{"formula": "2H-tungsten ditelluride", "sg": "#194", "xc": "r²SCAN shifted to the HSE06 gap with spin–orbit coupling", "n∞": 3.81, "ε∞": 14.5, "index of refraction at 589 nm": 4.21, "long-wavelength refractive-index anisotropy": 0.790, "birefringence (λ = 589 nm)": 0.647, "direct absorption onset at α = 1 μm⁻¹ [eV]": 1.14}
{"formula": "cesium lithium molybdate", "sg": "#173", "xc": "r²SCAN shifted to the HSE06 gap", "n∞": 1.74, "ε∞": 3.04, "index of refraction at 589 nm": 1.77, "long-wavelength refractive-index anisotropy": 0.002, "birefringence (λ = 589 nm)": 0.002, "νd": 35, "observed": "CsLiMoO4 (F-43m): electronic permittivity = 2.47 (from refractive indices by prism coupling, on a single crystal)"}
{"formula": "Na3Pm2(BO3)3", "sg": "#38", "xc": "r²SCAN shifted to the HSE06 gap", "n∞": 1.71, "ε∞": 2.94, "index of refraction at 589 nm": 1.73, "long-wavelength refractive-index anisotropy": 0.017, "birefringence (λ = 589 nm)": 0.018, "νd": 55}
{"formula": "SrBiSbO6", "sg": "#163", "xc": "r²SCAN shifted to the HSE06 gap", "n∞": 1.91, "ε∞": 3.64, "index of refraction at 589 nm": 1.96, "long-wavelength refractive-index anisotropy": 0.089, "birefringence (λ = 589 nm)": 0.099, "νd": 22}
{"formula": "Na2CoU2(C2O4)6·4H2O", "sg": "#2", "xc": "r²SCAN+U shifted to the HSE06 gap", "n∞": 1.67, "ε∞": 2.80, "index of refraction at 589 nm": 1.70, "long-wavelength refractive-index anisotropy": 0.075, "birefringence (λ = 589 nm)": 0.084, "νd": 34}
{"formula": "Li4PbPdO6", "sg": "#5", "xc": "r²SCAN shifted to the HSE06 gap", "n∞": 2.22, "ε∞": 4.91, "index of refraction at 589 nm": 2.32, "long-wavelength refractive-index anisotropy": 0.113, "birefringence (λ = 589 nm)": 0.131, "νd": 16}
{"formula": "Ba6Mn5O16", "sg": "Cmce", "xc": "r²SCAN+U shifted to the HSE06 gap", "n∞": 2.17, "ε∞": 4.70, "index of refraction at 589 nm": 2.25, "long-wavelength refractive-index anisotropy": 0.086, "birefringence (λ = 589 nm)": 0.097, "νd": 19}
{"formula": "Sr5Cr2N6", "sg": "C2/c", "xc": "r²SCAN shifted to the HSE06 gap", "n∞": 2.65, "ε∞": 7.02, "index of refraction at 589 nm": 2.91, "long-wavelength refractive-index anisotropy": 0.175, "birefringence (λ = 589 nm)": 0.312, "direct absorption onset at α = 1 μm⁻¹ [eV]": 1.80}
{"formula": "BaV2(P2O7)2", "sg": "#15", "xc": "r²SCAN+U shifted to the HSE06 gap", "n∞": 1.70, "ε∞": 2.89, "index of refraction at 589 nm": 1.72, "long-wavelength refractive-index anisotropy": 0.034, "birefringence (λ = 589 nm)": 0.039, "νd": 47}
{"formula": "K2Be3Se4", "sg": "#13", "xc": "r²SCAN shifted to the HSE06 gap", "n∞": 2.14, "ε∞": 4.60, "index of refraction at 589 nm": 2.22, "long-wavelength refractive-index anisotropy": 0.052, "birefringence (λ = 589 nm)": 0.060, "νd": 23}
{"formula": "C4H4Cl6Ga2N2", "sg": "#14", "xc": "r²SCAN+rVV10 shifted to the HSE06 gap", "n∞": 1.70, "ε∞": 2.90, "index of refraction at 589 nm": 1.73, "long-wavelength refractive-index anisotropy": 0.085, "birefringence (λ = 589 nm)": 0.097, "νd": 31}
{"formula": "K2Na4Fe2O5", "sg": "#136", "xc": "r²SCAN+U shifted to the HSE06 gap", "n∞": 1.77, "ε∞": 3.13, "index of refraction at 589 nm": 1.84, "long-wavelength refractive-index anisotropy": 0.017, "birefringence (λ = 589 nm)": 0.034, "νd": 14}
{"formula": "TbErO2(O2)", "sg": "#8", "xc": "r²SCAN shifted to the HSE06 gap", "n∞": 1.91, "ε∞": 3.66, "index of refraction at 589 nm": 1.94, "long-wavelength refractive-index anisotropy": 0.143, "birefringence (λ = 589 nm)": 0.153, "νd": 50}
{"formula": "C3H10BaNO9P3", "sg": "P-1", "xc": "r²SCAN+rVV10 shifted to the HSE06 gap", "n∞": 1.63, "ε∞": 2.65, "index of refraction at 589 nm": 1.64, "long-wavelength refractive-index anisotropy": 0.036, "birefringence (λ = 589 nm)": 0.037, "νd": 74}
{"formula": "C3H7MnNO7", "sg": "#19", "xc": "r²SCAN+U+rVV10 shifted to the HSE06 gap", "n∞": 1.54, "ε∞": 2.38, "index of refraction at 589 nm": 1.56, "long-wavelength refractive-index anisotropy": 0.048, "birefringence (λ = 589 nm)": 0.050, "νd": 51}
{"formula": "Ni2O(SO4)", "sg": "#141", "xc": "r²SCAN+U shifted to the HSE06 gap", "n∞": 1.80, "ε∞": 3.25, "index of refraction at 589 nm": 1.83, "long-wavelength refractive-index anisotropy": 0.007, "birefringence (λ = 589 nm)": 0.003, "νd": 41}
{"formula": "Cs3LiPu2S6", "sg": "#12", "xc": "r²SCAN+rVV10 shifted to the HSE06 gap", "n∞": 2.30, "ε∞": 5.31, "index of refraction at 589 nm": 2.68, "long-wavelength refractive-index anisotropy": 0.266, "birefringence (λ = 589 nm)": 0.694, "direct absorption onset at α = 1 μm⁻¹ [eV]": 1.92}
{"formula": "ordered Ba0.5Sr0.5F2", "sg": "#141", "xc": "r²SCAN shifted to the HSE06 gap", "n∞": 1.49, "ε∞": 2.21, "index of refraction at 589 nm": 1.49, "long-wavelength refractive-index anisotropy": 0.001, "birefringence (λ = 589 nm)": 0.002, "νd": 97}
{"formula": "CsFePuCl6", "sg": "#5", "xc": "r²SCAN+U+rVV10 shifted to the HSE06 gap", "n∞": 1.62, "ε∞": 2.63, "index of refraction at 589 nm": 1.64, "long-wavelength refractive-index anisotropy": 0.025, "birefringence (λ = 589 nm)": 0.029, "νd": 46}
{"formula": "BaPb3Cl8", "sg": "I4/mmm", "xc": "r²SCAN+rVV10 shifted to the HSE06 gap", "n∞": 1.99, "ε∞": 3.95, "index of refraction at 589 nm": 2.04, "long-wavelength refractive-index anisotropy": 0.001, "birefringence (λ = 589 nm)": 0.001, "νd": 25}
{"formula": "CaNi2O3(O2)", "sg": "Pmmn", "xc": "r²SCAN+U shifted to the HSE06 gap", "n∞": 2.37, "ε∞": 5.63, "index of refraction at 589 nm": 2.58, "long-wavelength refractive-index anisotropy": 0.799, "birefringence (λ = 589 nm)": 1.113, "direct absorption onset at α = 1 μm⁻¹ [eV]": 1.90}
{"formula": "Co5(TeO3)4Br2", "sg": "#15", "xc": "r²SCAN+U+rVV10 shifted to the HSE06 gap", "n∞": 2.08, "ε∞": 4.34, "index of refraction at 589 nm": 2.15, "long-wavelength refractive-index anisotropy": 0.106, "birefringence (λ = 589 nm)": 0.127, "νd": 21}
{"formula": "Hg3(AsO4)2", "sg": "P21/c", "xc": "r²SCAN shifted to the HSE06 gap", "n∞": 1.98, "ε∞": 3.90, "index of refraction at 589 nm": 2.04, "long-wavelength refractive-index anisotropy": 0.065, "birefringence (λ = 589 nm)": 0.071, "νd": 20}
{"formula": "ZnHfN2", "sg": "#122", "xc": "r²SCAN shifted to the HSE06 gap", "n∞": 2.44, "ε∞": 5.96, "index of refraction at 589 nm": 2.54, "long-wavelength refractive-index anisotropy": 0.046, "birefringence (λ = 589 nm)": 0.050, "νd": 21}